DFT results

Formula & Space group & Case & measured & Theory & Result \\
\hline
Mg$_{3}$Al$_{2}$O$_{6}$ & R3m, no. 160 & (0001) plane strained biaxially by +1.6% & - & r²SCAN+D4 & calculated band gap 4.3 eV \\
KAuS & Cmcm, no. 63 & ε_[001] = -0.8%, uniaxial & KAuS (Cmcm): a = 6.304, b = 7.85, c = 6.52 Å (diffraction, on the paper's own axes) & GGA-PBEsol & unit-cell edge length a 6.270 Å; b-axis length 7.884 Å; c lattice constant 6.505 Å; ρ 5.538 g/cc; mean nearest-neighbour distance 2.602 Å; shortest K nearest-neighbour distance 3.195 Å \\
LiPt2 & Fd-3m & - & a = 7.6 Å (diffraction) & GGA-PBE & ρ 12.85 g/cc; mean nearest-neighbour distance 2.779 Å; unit-cell edge length a 7.433 Å; mean Li-site bond distance (CN = 16) 3.116 Å \\
rock-salt yttrium nitride & - & ε$_{biax}$ = +1.6% in the (001) plane, all other strains zero & unstrained YN (Fm-3m): band gap = 1.5 eV & SCAN & calculated band gap 0.6 eV \\